According to DFT (r2SCAN), O₄SbSm (P2/c, No. 13) has a formation energy of -2.56 eV/atom.

At the r2SCAN+rVV10 level, Cs₂F₆Pd (Fm3̄m, No. 225) shows a formation energy of -2.39 eV/atom.

At the DFT (r2SCAN) level, FeVO4 (Pnc2) shows a formation energy of -2.13 eV/atom. As measured, FeVO4 (P-1) has a formation enthalpy of -277.72 kcal/mol (298 K).

According to r2SCAN+U, Rb2MgNiF6 (P4/mmm) has a formation energy of -3.10 eV/atom.

At the DFT (r2SCAN) level, Al₂B₄Ca₂O₁₁ (P1̄, No. 2) shows a formation energy of -2.95 eV/atom.

According to DFT (r2SCAN), CaHI (P4/nmm, No. 129) has a formation energy of -1.29 eV/atom.

At the DFT (r2SCAN) level, GaLuNi (P6̄2m, No. 189) shows a formation energy of -0.65 eV/atom.

According to DFT (PBEsol), tetragonal AgCl₂Cs has a formation energy of -1.26 eV/atom.

At the DFT (PBE) level, YWC2 (Pnma) shows a formation energy of -0.30 eV/atom.

At the DFT (r2SCAN) level, NbMoO5 (P-1) shows a formation energy of -2.45 eV/atom.

According to DFT (r2SCAN), KAu2Sn2 (I4/mmm) has a formation energy of -0.27 eV/atom.

According to r2SCAN+D4, Cl₇PtY (R3, No. 146) has a formation energy of -1.50 eV/atom.

At the r2SCAN+rVV10 level, Ba3As2O (P4mm) shows a formation energy of -1.71 eV/atom.

At the r2SCAN+rVV10 level, Ag4Fe2Cr2O11 (P321) shows a formation energy of -1.20 eV/atom.

At the DFT (PBE) level, BRe (P6̄m2, No. 187) shows a formation energy of -0.30 eV/atom.

According to r2SCAN+rVV10, Br₂I₂Th (P4bm, No. 100) has a formation energy of -1.62 eV/atom.

According to r2SCAN+rVV10, Na2PdSe2 (Immm) has a formation energy of -0.92 eV/atom.

According to DFT (PBE), AlPt₂Y (Pnma, No. 62) has a formation energy of -1.16 eV/atom.

At the r2SCAN+rVV10 level, CaHg₂Sb (Cmcm, No. 63) shows a formation energy of -0.49 eV/atom.

At the DFT (r2SCAN) level, AgCrCsTe₂ (Cccm, No. 66) shows a formation energy of -0.62 eV/atom.

According to DFT (r2SCAN), Co₂Cs₂O₅ (R3̄, No. 148) has a formation energy of -1.33 eV/atom.

At the DFT (r2SCAN) level, Ca2OsH6 (Fm-3m) shows a formation energy of -0.71 eV/atom.

At the DFT (r2SCAN) level, LiP₄Rh₆ (P6̄m2, No. 187) shows a formation energy of -0.82 eV/atom.

At the DFT (r2SCAN) level, Ir₃LiSr₂ (R3̄m, No. 166) shows a formation energy of -0.29 eV/atom.

At the r2SCAN+U level, FeLi₃O₈P₂ (C2/m, No. 12) shows a formation energy of -2.45 eV/atom.

At the DFT (r2SCAN) level, NiCo2SbO6 (R3) shows a formation energy of -1.34 eV/atom.

According to r2SCAN+rVV10, CuF₄ (Fdd2, No. 43) has a formation energy of -1.21 eV/atom.

According to DFT (r2SCAN), As₂FeMnNa (P4₂/mmc, No. 131) has a formation energy of -0.41 eV/atom.

At the r2SCAN+rVV10 level, AsFeO₃ (R3̄, No. 148) shows a formation energy of -1.47 eV/atom.

According to r2SCAN+U, Cs₂O₆PaU (Fm3̄m, No. 225) has a formation energy of -3.23 eV/atom.

At the r2SCAN+D4 level, As2O3 (Fdd2) shows a formation energy of -1.27 eV/atom. Experimentally, As2O3 (P21/c) has a formation enthalpy of -654.7 kJ/mol (298.15 K, critical compilation of thermochemical measurements).

According to DFT (r2SCAN), LaNO₂Re (Pnma, No. 62) has a formation energy of -1.95 eV/atom.